When SrLaO2 (space group #129) is calculated with r2SCAN meta-GGA, the magnetic moment is 0.00 μB/atom.
When Cu2ZnTiTe4 (space group #31) is calculated with HSE06 with spin-orbit coupling, the calculated band gap is 1.14 eV.
We ran r2SCAN+D4 on IrPtB (space group P-3m1) and found that its density is 18.15 g/cm³, its energy above competing phases is 70 meV/atom and its states at Fermi level is 0.35 per eV per atom.
We ran r2SCAN meta-GGA on Ba2PdO2Cl2 (space group #139) and found that its magnetic moment is 0.00 μB/atom.
We ran r2SCAN meta-GGA on TaVH3 (space group #67) and found that its calculated band gap is 0.00 eV.
When Ba2ZrTiS6 (space group #14) is calculated with r2SCAN+rVV10, the magnetic moment is 0.00 μB/atom.
When LuAuTe2 (space group #113) is calculated with HSE06 hybrid DFT, the calculated least direct gap is 0.86 eV.
We ran HSE06 hybrid DFT on LiCaCl3 (space group #161) and found that its calculated least direct gap is 7.27 eV.
We ran HSE06+D3 on ScHBrCl (space group Cmc21) and found that its calculated band gap is 3.82 eV.
When Hg3Cl2 (space group C2/m) is calculated with HSE06 hybrid DFT, the calculated least direct gap is 2.34 eV.
We ran DFT (PBEsol) on RaPtSb (space group P-6m2) and found that its density is 9.93 g/cm³ and its states at Fermi level is 0.74 per eV per atom.
When CsTaO2F2 (space group #189) is calculated with r2SCAN meta-GGA, the volume is 18.0 Å³/atom.
We ran an optimally tuned hybrid (PBE-based) on Rb2ZrS3 (space group #63) and found that its tuned share of exact exchange at short range is 32.1 % and its spread of the Wannier function that it's tuned on is 2.26 Å².
When double perovskite Sr2CaWO6 (space group #14) is calculated with r2SCAN meta-GGA, the formation energy is -3.06 eV/atom.
We ran r2SCAN, of the electrons alone on SbBO3 (space group #7) and found that its birefringence is 0.109 and its refractive index is 1.829.
We ran r2SCAN+U fit to orders, Monte Carlo on rock-salt cobalt(II) oxide (transition: Néel) and found that its Néel temperature by the fit to orders is 283 K. As measured, it has a Néel temperature of 293 K (rock-salt).
When MnIrGa (space group #119) is calculated with r2SCAN meta-GGA, the shear modulus is 39 GPa and the Young's modulus is 107 GPa.
When KLi6BiO6 (space group R-3m) is calculated with HSE06 hybrid DFT, the calculated least direct gap is 3.56 eV, the density is 4.34 g/cm³ and the energy above competing phases is -61 meV/atom.
We ran r2SCAN meta-GGA on NiSiP4 (space group #10) and found that its density is 3.88 g/cm³, its cohesive energy is 4.06 eV/atom and its states at Fermi level is 0.236 per eV per atom.
We ran r2SCAN meta-GGA on CaCu2Si (space group #194) and found that its phonon-limited resistivity at 300 K along the best direction in r2SCAN is 9.05 μΩ cm, its ratio of the highest to the lowest resistivity by direction in r2SCAN is 4.22, its phonon-limited resistivity at 77 K by Ziman's formula is 1.97 μΩ cm, its rise of the phonon-limited resistivity with temperature at 300 K in r2SCAN is 0.363 % per K, its Drude lifetime of the electrons at 300 K in r2SCAN is 13.4 fs and its plasma energy in r2SCAN is 5.48 eV.
When Na5H(OH)4 (space group #9) is calculated with DFT (PBEsol), the volume is 10.4 Å³/atom.
When rhombohedral RbGeBr3 (space group R3m) is calculated with r2SCAN meta-GGA, the volume is 36.1 Å³/atom. Experiment gives RbGeBr3 (Pna21) a volume of 34.80 Å³/atom (diffraction).
When Ba3FeN3 (space group P63/m) is calculated with r2SCAN+rVV10, the density is 5.50 g/cm³, the energy above competing phases is -59 meV/atom and the cohesive energy is 4.51 eV/atom.
We ran learned potential, on a structure that it relaxed and DFT didn't on the (0001) surface of Pd2IrTe6 (space group P-31m) and found that its adsorption energy of H by a learned potential, on a structure that it relaxed and DFT didn't is 0.49 eV.